Within r2SCAN meta-GGA, Ru3Ag2Ni7 (P3m1) is found to have a density of states within about 0.4 eV of the Fermi level of 1.184 states/eV per atom, a spin polarisation near the Fermi level of -37.23 % and a largest spin moment on one atom of 0.813 μB.
CoPtSi4 (P4/mmm) was studied in PET-OMat-S (machine-learned potential), where its energy of formation equals -0.46 eV/atom.
Within GGA-PBEsol, CaAlGe (P-6m2) is found to have a volume of 22.3 Å³/atom.
BaBiO₃ (Pm-3m) (at 2 GPa) was studied in WC, where its volume equals 16.6 Å³/atom. In experiments on BaBiO3 (C2/m) at ambient pressure, the volume is 16.42 Å³/atom (diffraction).
Within GGA-PBEsol, Ti6Ga2S (Fm-3m) (remark: without LO-TO splitting) is found to have a top optical phonon of 507 cm-1.
NiSi (C2/m) was studied in r2SCAN+SOC, where its volume equals 11.9 Å³/atom. In the lab, NiSi (Pnma) shows a volume of 12.09 Å³/atom (diffraction).
HgSc2Zr (P4/mmm) was studied in HSE06 hybrid DFT, where its density of states within about 0.2 eV of the Fermi level equals 0.564 states/eV per atom and its mean Fermi velocity equals 3.826 10⁵ m/s.
LiCu3 (Pm-3m) (on the lattice of AuCu3) was studied in GGA-PBEsol, where its density of states within about 0.2 eV of the Fermi level equals 0.339 states/eV per atom, its shear modulus (Hill average) equals 28.20 GPa, its Young's modulus (Hill average) equals 72.96 GPa, its elastic constant C11 equals 78.17 GPa, its elastic constant C12 equals 49.34 GPa and its elastic constant C44 equals 44.09 GPa.